CdZnTe2 (R3m), B substituting for Zn, 1 in 7 by DFT-PBE -> lattice constant a 4.495 Å, lattice constant c 22.16 Å, mean distance from the doped site to its 4 nearest neighbours 2.391 Å, change in volume per atom -1.690 %
SiCO4 (C2221), B substituting for C, 1 in 4 by DFT-PBEsol -> lattice constant a 6.370 Å, lattice constant b 6.372 Å, lattice constant c 6.231 Å, mean distance from the doped site to its 4 nearest neighbours 1.454 Å, change in volume per atom 3.351 %
KCuTiN2 (P-4m2), Sr substituting for K, 25% Sr by DFT-PBEsol -> lattice constant a 3.565 Å, lattice constant c 5.984 Å, mean distance from the doped site to its 6 nearest neighbours 2.773 Å, change in volume per atom -1.612 %
ordered W₀.₇₅Mo₀.₂₅O₃ (No. 75) by DFT-PBEsol -> lattice constant a 5.240 Å, lattice constant c 7.882 Å
PbCdTe2 (R-3m) by DFT-PBE -> lattice constant a 4.507 Å, lattice constant c 21.73 Å
Pt3Fe (P4/mmm), Al substituting for Fe, 1 in 8 by DFT (LDA) -> lattice constant a 3.844 Å, lattice constant c 3.813 Å, mean distance from the doped site to its 12 nearest neighbours 2.718 Å, change in volume per atom 0.329 %
Hf₃Zr₃N₄O₆ (No. 8) by DFT-PBE -> lattice constant a 10.59 Å, lattice constant b 4.065 Å, lattice constant c 10.66 Å
CuAu-I ordered In₀.₅Ga₀.₅As, Ge_In defect, site fraction 1/8 by DFT-PBEsol -> lattice constant a 4.148 Å, lattice constant c 5.900 Å, mean distance from the doped site to its 4 nearest neighbours 2.512 Å, change in volume per atom -0.402 %
ordered PbS₀.₅Se₀.₅ (No. 166) by DFT-PBE -> lattice constant a 4.323 Å, lattice constant c 21.18 Å
MgZn3O4 (P-43m), Al substituting for Zn, 1 in 12 by DFT-PBE -> lattice constant a 4.617 Å, mean distance from the doped site to its 4 nearest neighbours 1.812 Å, change in volume per atom -0.165 %
MnGa, (110) film, about 9 Å thick ({100} on the underlying cubic axes) by DFT (LDA) -> lattice constant a 3.490 Å, lattice constant b 3.745 Å, mean distance to the nearest neighbour 2.530 Å, height between the outermost atoms 7.720 Å
wurtzite BN by DFT-PBE -> lattice constant a 2.553 Å, lattice constant c 4.222 Å [measured: a = 2.55 Å (wurtzite, 300 K)]
ordered Sc₀.₇₅In₀.₂₅N (No. 139) by DFT-PBE -> lattice constant a 4.565 Å, lattice constant c 9.161 Å
LiPd5PtCd (P4/mmm) by DFT-PBEsol -> lattice constant a 3.912 Å, lattice constant c 7.689 Å, density 11.94 g/cm³, mean distance to the nearest neighbour 2.702 Å, mean distance from Pt to its 12 nearest neighbours 2.710 Å, mean distance from Pd to its 12 nearest neighbours 2.759 Å
Cd3Hg2S5 (R3m) by DFT (r2SCAN) -> lattice constant a 4.174 Å, lattice constant c 50.99 Å
Co, (111)-oriented film, approximately 8 Å thick by DFT-PBEsol -> lattice constant a 2.450 Å, mean distance to the nearest neighbour 2.394 Å, height between the outermost atoms 5.918 Å
MoRuN₂ (No. 194) by DFT-PBE -> lattice constant a 2.877 Å, lattice constant c 11.18 Å, density 9.330 g/cm³, mean distance to the nearest neighbour 2.146 Å, shortest distance between two atoms 2.121 Å
YB₆ (No. 221), Er_Y defect, doped with 25% erbium by DFT (LDA) -> lattice constant a 4.043 Å, mean distance from the doped site to its 24 nearest neighbours 2.970 Å, change in volume per atom 0.186 %
Pt₃ZnO₆ (No. 65) by DFT-PBE -> lattice constant a 7.183 Å, lattice constant b 10.03 Å, lattice constant c 3.212 Å, density 10.72 g/cm³, mean distance to the nearest neighbour 2.030 Å, mean distance from O to its 3 nearest neighbours 2.049 Å
InAlO3 (R32), N substituting for O (next to 2 Al and 2 In), 1 in 24 by DFT (r2SCAN) -> lattice constant a 5.200 Å, lattice constant c 13.62 Å, mean distance from the doped site to its 4 nearest neighbours 2.059 Å, change in volume per atom 0.533 %
LiAl (R-3m), under +2% of biaxial strain in the (111) plane by DFT-PBEsol -> lattice constant a 4.558 Å, lattice constant c 10.92 Å
LuAu3Al7 (R-3c) by DFT (r2SCAN) -> lattice constant a 8.015 Å, lattice constant c 20.90 Å [measured: a = 7.991 Å (single crystal, 295 K, single-crystal X-ray diffraction)]
BaAl₂P₂ (No. 194), Ge_P defect, doped with 6.25% germanium by DFT-PBE -> lattice constant a 3.998 Å, lattice constant c 17.86 Å, mean distance from the doped site to its 3 nearest neighbours 2.503 Å, change in volume per atom 0.787 %
TiP-type ZrAs (No. 194), P_As defect (site 1 of 2), doped with 25% phosphorus by DFT-PBE -> lattice constant a 3.792 Å, lattice constant c 12.89 Å, mean distance from the doped site to its 6 nearest neighbours 2.598 Å, change in volume per atom -2.706 %